Simulation summary

Hg<sub>2</sub>Sc<sub>7</sub>B<sub>12</sub> (P-3m1) was studied in r2SCAN, where its volume equals 12 Å³/atom.

Experimentally, K2Si4O9 (P63/m) has a volume of 12.00 Å³/atom (diffraction). K2Si4O9 (P-1) was studied in r2SCAN, where its volume equals 17 Å³/atom.

As measured, MgAlBO4 (Pnma) has a volume of 8.66 Å³/atom (diffraction). Within r2SCAN, MgAlBO4 (Pnma) is found to have a volume of 9 Å³/atom.

Within r2SCAN+rVV10, ReNbO<sub>6</sub> (P-1) is found to have a volume of 12 Å³/atom.